Calculated properties

crystal  symmetry  method  result  expt.
La$_4$Ir$_2$O$_9$  P321  HSE  theoretical least direct gap 3.22 eV; theoretical band gap with spin-orbit coupling 3.15 eV; density 8.44 g/cm³; energy above competing phases 120 meV/atom  -
LaAc3Fe2Ga2O12  R32  r²SCAN  theoretical least direct gap 1.99 eV  -
AgAl$_5$Te$_2$Se$_6$  P2  HSE  theoretical least direct gap 2.16 eV; theoretical band gap with spin-orbit coupling 2.07 eV  -
Sb$_4$TeSe$_5$  P2$_1$/c  HSE  theoretical least direct gap 1.45 eV; theoretical band gap with spin-orbit coupling 1.26 eV  -
Hg$_2$CdTe$_2$Se  Cmc2$_1$  HSE  theoretical least direct gap 0.48 eV  -
W$_8$Se$_{11}$S$_{14}$  P$\bar{3}$  HSE  theoretical least direct gap 1.49 eV  -
Si$_{15}$O$_8$N$_{14}$  Cc  HSE  theoretical least direct gap 5.85 eV  -
Ba4Sr5Mn8TiO27  R3m  r²SCAN  theoretical least direct gap 2.52 eV  -
PdGaOsAsTe$_2$  P2$_1$/c  r2SCAN+rVV10  theoretical least direct gap 0.61 eV  -
La$_2$TeO$_6$  P321  HSE  theoretical least direct gap 4.73 eV; theoretical band gap with spin-orbit coupling 4.72 eV  La2TeO6 (P212121): band gap = 4.3 eV (powder, diffuse reflectance)
BaHfTeSe2  Pnma  HSE  theoretical least direct gap 0.99 eV; theoretical band gap with spin-orbit coupling 0.76 eV  -
AgHg$_2$BS$_4$  I$\bar{4}$2m  r²SCAN  theoretical least direct gap 1.04 eV  -
Cu$_2$Ga$_2$GeSiS$_8$  C2  HSE  theoretical least direct gap 2.25 eV; theoretical band gap with spin-orbit coupling 2.24 eV; density 3.68 g/cm³; energy above competing phases 42 meV/atom  -
Lu2HfS5  P-1  HSE  theoretical least direct gap 2.82 eV; theoretical band gap with spin-orbit coupling 2.57 eV  -
RhAsSe  R$\bar{3}$  HSE  theoretical least direct gap 0.99 eV; theoretical band gap with spin-orbit coupling 0.64 eV  -
BeAlO$_2$(OH)  R3m  HSE  theoretical least direct gap 8.46 eV  -
Lu$_2$Mg$_3$O$_6$  R3m  HSE  theoretical least direct gap 3.93 eV  -
Ba3TiO5  P4/mmm  r²SCAN  theoretical least direct gap 2.23 eV  -
Cs$_2$SiAs$_2$  P4$_2$/mcm  HSEsol  theoretical least direct gap 1.86 eV; theoretical band gap with spin-orbit coupling 1.51 eV; density 4.21 g/cm³; energy above competing phases 46 meV/atom  -
GaAlSe$_3$  Cmc2$_1$  HSE  theoretical least direct gap 2.72 eV  -
GdAg8Hg16B7Se32  P-4  HSE  theoretical least direct gap 0.84 eV  -
Hf$_3$AsN$_3$  P4$_2$/mnm  HSE  theoretical least direct gap 1.04 eV  -
SrFeO$_4$  I4$_1$/a  r²SCAN  theoretical least direct gap 1.61 eV  -
Fe2W2MoO12  Pbcn  r2SCAN+U  theoretical least direct gap 3.04 eV  -
KMgP  P4/nmm  HSE  theoretical least direct gap 2.54 eV  -
chalcopyrite MgGeP$_2$  -  HSE  theoretical least direct gap 2.11 eV; theoretical band gap with spin-orbit coupling 2.10 eV  MgGeP2 (sphalerite, F-43m): band gap = 2.0 eV
In$_8$CAs$_7$S$_{31}$F  P1  HSE  theoretical least direct gap 2.96 eV  -
SrCa$_2$SnTe$_4$  I4/mmm  HSE  theoretical least direct gap 1.29 eV; theoretical band gap with spin-orbit coupling 1.08 eV  -
Ba$_3$GeI$_2$  C2/m  HSE  theoretical least direct gap 0.74 eV  -
ZnBeS$_2$  Pmc2$_1$  r²SCAN  theoretical least direct gap 3.88 eV  -
sulvanite-type Cu$_3$VTe$_4$  P$\bar{4}$3m  HSE  theoretical least direct gap 1.34 eV; theoretical band gap with spin-orbit coupling 0.99 eV  -
Na$_2$NiAl$_{10}$O$_{17}$  R3m  r²SCAN  theoretical least direct gap 1.94 eV  -